Computed values

Within hybrid DFT (HSE06), BaLaH5 in C2/c, #15 is found to have a formation energy of -0.55 eV/atom. LiGaSTe in Cc, #9 was studied in DFT (PBEsol), where its formation energy equals -0.80 eV/atom. Within DFT-LDA, PdGe in P2_13, #198 is found to have a formation energy of -0.39 eV/atom. YZn3 in Pm-3m was studied in hybrid DFT (HSE06), where its formation energy equals -0.23 eV/atom. In experiments on YZn3 (Pnma), the formation enthalpy is -160 kJ/mol (give or take 0.02, extrapolated from higher temperatures, at 298 K, from the vapour pressure of zinc). H4SnNI3 in R3, #146 was studied in DFT (PBEsol), where its formation energy equals -0.59 eV/atom. Ru3As2 in P-3m1, #164 was studied in DFT-LDA, where its formation energy equals -0.07 eV/atom. Al3Sn in Pm-3m was studied in vdW-DF2, where its formation energy equals 0.22 eV/atom. Within DFT (PBEsol), MnAgZnIn in P4mm, #99 (remark: doubtful: it relaxed to a cell whose proportions differ from the given one's by over 8%) is found to have a formation energy of 0.08 eV/atom.